According to SevenNet-l3i5 (machine-learned potential), trigonal Hg4Se3Te [P3m1, no. 156] (on the lattice of Cd4Se3Te) has a C44 of 8.31 GPa, a VRH Poisson's ratio of 0.404, a polycrystalline longitudinal sound velocity of 2.707 km/s, an aggregate shear-wave velocity V_S of 1.086 km/s and a Debye temperature from elastic constants of 115.9 K.
According to DFT-PBEsol, tetragonal K3Na2Br5 [I4/mmm, no. 139] has a formation enthalpy of -1.75 eV/atom.
According to DFT-PBE, rhombohedral In4GaAl2P7 [R3m, no. 160] has a hole effective mass m_h* harmonically averaged over directions of 0.200 m_0.
According to optB88-vdW, rhombohedral YSc2InN4 [R-3m, no. 166] (-3.6% uniaxial strain along [0001], other dimensions held) has a conduction-band effective mass of 0.41 m_0.
At the DFT-PBE level, rhombohedral CsNaCl2 [R-3m, no. 166] (+3% biaxial strain in the (0001) plane) shows an elastic strain energy of 3.623 meV/atom and a direction-averaged in-plane stress σ_ip (positive for tension) of 0.673 GPa.
At the DFT-PBEsol level, orthorhombic MoW [Cmm2, no. 35] (on the lattice of TaW) shows a mean nearest-neighbour distance of 2.767 angstrom and an average distance from the Mo site to its first coordination shell of 2.924 angstrom.
At the LAK level, tetragonal HgClI [P-4m2, no. 115] (+4.5% shear strain between [100] and [001]) shows a calculated bandgap of 1.10 eV.
At the DFT-PBEsol level, monoclinic Cd3S3O10 [P21, no. 4] (on the lattice of Cd3Se3O10) shows a calculated bandgap of 3.10 eV.
According to DFT-PBE, orthorhombic CaZn3Te4 [Amm2, no. 38] (remark: doubtful) has an average ε_∞ of 7.423 and an isotropically averaged refractive index n(λ → ∞) of 2.724.
According to DFT-PBEsol, γ′-trinickel aluminide [Pm-3m, no. 221] has a C12 of 169.7 GPa, a C44 of 144.7 GPa and a max. atomic spin moment m_s of 0.239 μ_B. Measurements on it find a C12 of 148.6 GPa (cubic L12, single crystal), a C44 of 125.8 GPa (cubic L12, single crystal) and an ordered moment of 0.075 μB (cubic Cu3Au type (L1_2), for Ni, magnetisation).
At the MACE-MPA-0 (machine-learned potential) level, monoclinic TiGeSiO6 [P2, no. 3] (-2% biaxial strain in the (001) plane) shows an elastic strain energy of 5.427 meV/atom and a direction-averaged in-plane stress σ_ip (positive for tension) of -2.568 GPa.
At the PET-MAD-S 1.6+D3(BJ) (machine-learned potential) level, monoclinic MgCd4ZnTe6 [Cm, no. 8] (remark: without LO-TO splitting) shows a highest-frequency Γ mode without LO–TO splitting of 266 cm^-1.